Formula, Symmetry, System, Functional, Remark, Highest optical phonon frequency at Γ [1/cm], measured
Ga2TeSe, -, "isolated sheet, +0.5% in-plane biaxial strain", DFT (PBE), without LO-TO splitting, 282, -
CsCl-type AlCo, -, "biaxial ε_∥ = -1%, (001) plane", DFT-LDA, without LO-TO splitting, 358, -
Hf3SiCN3, P4mm, -, PET-OMAD-S (machine-learned potential), without LO-TO splitting, 642, -
Zr2S3Se, P3m1, -, rVV10, without LO-TO splitting, 322, -
TaGe2, I4/mmm, -, DFT (PBEsol), "doubtful: differences from other cells or methods may come from unequal k-meshes, smearings or other settings; without LO-TO splitting", 227, -
AlSb, Cmcm, uniaxial strain ε = -3% along [010], DFT (PBE), without LO-TO splitting, 240, unstrained AlSb (F-43m): highest zone-centre phonon 319 cm⁻¹ (infrared reststrahlen reflectivity)
Cd3Se2Te, P3m1, "biaxial ε_∥ = +3%, (0001) plane", bond-order (force field), without LO-TO splitting, 210, -
Ta2Co, Fm-3m, -, EAM (force field), without LO-TO splitting, 252, -